First-principles data

| formula | symmetry | functional | result | experimental value |
|---|---|---|---|---|
| tetragonal Cs2CaH2F2 | I4/mmm | r2SCAN+D3(BJ) | E_form -2.02 eV/atom | - |
| wurtzite AlN | P63mc | DFT (LDA) | volume 10.1 Å³/atom | volume = 10.43 Å³/atom (diffraction) |